DFT results

Experimentally, TiTe (P63/mmc) has a volume of 20.34 Å³/atom (diffraction). LDA gives NiAs-type titanium monotelluride a volume of 20.2 Å³ per atom.
HSE06 gives CoNi5Si3 (I-4m2, No. 119) a volume of 11.9 Å³ per atom.
MACE-MPA-0+D3(BJ) (machine-learned potential) gives 1T-Lu2CCl2 (P-3m1) a volume of 20.7 Å³ per atom.
PBEsol gives As3Se2S2 (C2/m, No. 12) a volume of 22.9 Å³ per atom.
r2SCAN gives Cu3In2Bi (Amm2, No. 38) (5 GPa) a volume of 18.3 Å³ per atom.
r2SCAN gives MgSc3O (Cmmm, No. 65) a volume of 18.3 Å³ per atom.
r2SCAN predicts that In3AlN2As2 (P3m1, No. 156) has a volume of 20.0 Å³ per atom.
PET-OMat-S (machine-learned potential) predicts that BaSrH2Br4 (P1, No. 1) (P1 chemical order, 50% hetero-pairs) has a volume of 29.7 Å³ per atom.
PET-MAD-S 1.6 (machine-learned potential) predicts that CsCl-type strontium telluride (Pm-3m, No. 221) (3 GPa) has a volume of 31.5 Å³ per atom.
Experimentally, La2Si2O7 (P-1) has a volume of 13.17 Å³/atom (diffraction). PBEsol predicts that lanthanum disilicate (C2/m, No. 12) has a volume of 14.5 Å³ per atom.
vdW-DF3-opt2 gives Cu2Te (P21/c) a volume of 17.6 Å³ per atom.
MACE-MPA-0 (machine-learned potential) predicts that TaMoFe4 (P-3m1, No. 164) has a volume of 12.7 Å³ per atom.
rev-vdW-DF2 gives Zr3TaSe8 (P-3m1, No. 164) a volume of 24.3 Å³ per atom.
PBEsol predicts that strontium tetrasulfide (C2/c, No. 15) has a volume of 21.5 Å³ per atom.
PBEsol predicts that HfNb4N5 (C2/m, No. 12) has a volume of 10.7 Å³ per atom.
SevenNet-l3i5 (machine-learned potential) gives Li2InGaSe2Te2 (C2, No. 5) a volume of 29.0 Å³ per atom.